r²SCAN gives InCdON [Pca2_1] a bulk modulus of 121 GPa. r²SCAN gives RuBaO4 [P2_1/c] a bulk modulus of 49 GPa. r2SCAN+rVV10 predicts that HgCu2GeTeS3 [Cm] has a bulk modulus of 71 GPa. r2SCAN+rVV10 gives Bi8Pd4Ca3 [Pbam] a bulk modulus of 58 GPa. r²SCAN predicts that GaSc3O6 [Ia-3] has a bulk modulus of 186 GPa. r2SCAN+rVV10 predicts that SnAg2SrSe4 [I222] has a bulk modulus of 40 GPa. r²SCAN predicts that BaCaSn [Pnma] has a bulk modulus of 30 GPa. r²SCAN predicts that PtSc2Si [Fm-3m] has a bulk modulus of 120 GPa. r²SCAN predicts that Cr3Si-type PtNb3 has a bulk modulus of 216 GPa. r²SCAN gives Lu12Ta3TcO28 [C2] a bulk modulus of 161 GPa. r²SCAN gives MnRhAl2 [P4/mmm] a bulk modulus of 131 GPa. When Ti5Si3 (P63/mcm) is measured, the bulk modulus is 140 GPa (single crystal, Hill average of elastic constants measured by resonance). PBEsol gives hexagonal Ti5Si3 a bulk modulus of 150 GPa. r²SCAN gives Sc2Pa [R-3m] a bulk modulus of 67 GPa. r²SCAN gives HgAg17Pt9 [R3m] a bulk modulus of 152 GPa. r²SCAN gives Zr2ReIn [Fm-3m] a bulk modulus of 152 GPa. r2SCAN+rVV10 predicts that CaCs2Cl4 [I4/mmm] has a bulk modulus of 22 GPa. r2SCAN+rVV10 gives CdHg4Te5 [I-4m2] a bulk modulus of 43 GPa. r2SCAN+U gives Ni2Ge3O8 [C2/m] a bulk modulus of 169 GPa. r²SCAN predicts that BiRh3Mg3 [R-3m] has a bulk modulus of 112 GPa. r²SCAN predicts that Pd13Ge2 [C2/m] has a bulk modulus of 174 GPa. r²SCAN predicts that BaZr(BO3)2 [R-3c] has a bulk modulus of 98 GPa. r2SCAN+rVV10 predicts that Ta3SeI7 [P6_3mc] has a bulk modulus of 32 GPa. r²SCAN gives Nb5Sr4O15 [C2/c] a bulk modulus of 179 GPa. r²SCAN gives HoCu2Si2 [I4/mmm] a bulk modulus of 128 GPa.